First-principles data

CrMoO6 (space group Pm, monoclinic) | PBE+D3(BJ) | volume 14.8 Å³/atom
GeSi5C6 (space group P3m1, trigonal) | DFT (r2SCAN) | volume 10.6 Å³/atom
Ru2YSi2 (space group I4/mmm, tetragonal), at a pressure of 12 GPa | DFT (PBEsol) | volume 15.3 Å³/atom
NbVCN (space group P3m1, trigonal), +3% isotropic strain within the (0001) plane | PET-OMat-S (machine-learned potential) | volume 10.4 Å³/atom
GaInBi2O6 (space group P-6m2, hexagonal) | MACE-MPA-0 (machine-learned potential) | volume 14.7 Å³/atom
Ni4GeSi3 (space group Pm, monoclinic) | SevenNet-l3i5 (machine-learned potential) | volume 12.5 Å³/atom
AlScYN3 (space group Amm2, orthorhombic), at a pressure of 4 GPa | DFT (PBEsol) | volume 11.5 Å³/atom
Cd2MgS2Se (space group P3m1, trigonal), -0.8% isotropic strain within the (11-20) plane | MACE-MPA-0 (machine-learned potential) | volume 26.3 Å³/atom
AuCu2Sn3 (space group P-3m1) | PW91 | volume 20.8 Å³/atom
PCl5 (space group P21/c, monoclinic) | optB88-vdW | volume 27.2 Å³/atom
TaAlO4 (space group Cmc21, orthorhombic), [001] axis strained uniaxially by -3% | PET-OMat-S (machine-learned potential) | volume 12.0 Å³/atom; vs lab value: unstrained TaAlO4 (C2/m): volume = 11.73 Å³/atom (diffraction)
Zr2LaKO6 (space group P4/mmm, tetragonal) | PET-OMAD-S (machine-learned potential) | volume 14.1 Å³/atom
δ′-Ti2N (space group I41/amd, tetragonal) | AM05 | volume 12.4 Å³/atom; vs lab value: volume = 12.58 Å³/atom (diffraction)
hexagonal delafossite CuYO2, at a pressure of 6 GPa | DFT (PBE) | volume 14.9 Å³/atom
HfTi3O8 (space group P2), +3% biaxial strain in the (001) plane | GFN1-xTB (tight binding) | volume 10.0 Å³/atom
AlCu6Ni (space group R-3m, rhombohedral) | DFT-LDA | volume 11.2 Å³/atom
ZnPt5Si (space group P4/mmm, tetragonal) | MACE-MPA-0 (machine-learned potential) | volume 15.4 Å³/atom
In6PAs2Sb3 (space group P3m1, trigonal) | PET-OMat-S (machine-learned potential) | volume 32.5 Å³/atom
Se (space group Pm-3m) | PBE+D3(BJ) | volume 21.8 Å³/atom; vs lab value: Se (P21/c): volume = 29.81 Å³/atom (299 K, diffraction)
Cd3SSeTe (space group P3m1, trigonal) | SevenNet-0 (machine-learned potential) | volume 30.7 Å³/atom
Al2Cs2SO3 (space group R-3m, rhombohedral) | PW91 | volume 20.9 Å³/atom
Zn5MgO6 (space group R3, rhombohedral) | SevenNet-0 (machine-learned potential) | volume 12.4 Å³/atom
Pb2SiC (space group Cm, monoclinic) | PET-OMAD-S (machine-learned potential) | volume 21.3 Å³/atom
Ge2Bi2SeTe4 (space group Cm) | MACE-MPA-0 (machine-learned potential) | volume 33.1 Å³/atom
Cu2MgS2 (space group P-4m2, tetragonal) | DFT (PBE) | volume 17.7 Å³/atom
SrFePt (space group Imma) | DFT (PBE) | volume 19.8 Å³/atom
TaTiGeSi3 (space group C222, orthorhombic), -3% isotropic strain within the (010) plane | DFT (PBEsol) | volume 13.7 Å³/atom
NbBiSn2O6 (space group Amm2, orthorhombic) | MACE-MPA-0 (machine-learned potential) | volume 17.5 Å³/atom
AlBN2 (space group P3m1), -2.4% biaxial strain in the (0001) plane | LAK | volume 8.0 Å³/atom
VWO4 (space group Cmmm, orthorhombic), [010] axis strained uniaxially by +0.5% | DFT (PBE) | volume 10.9 Å³/atom
B3 ZrC | DFT (PBEsol) | volume 16.1 Å³/atom; vs lab value: ZrC (Fm-3m): volume = 12.98 Å³/atom (298 K, diffraction)
Ga3InN4 (space group P3m1, trigonal) | GFN1-xTB (tight binding) | volume 13.9 Å³/atom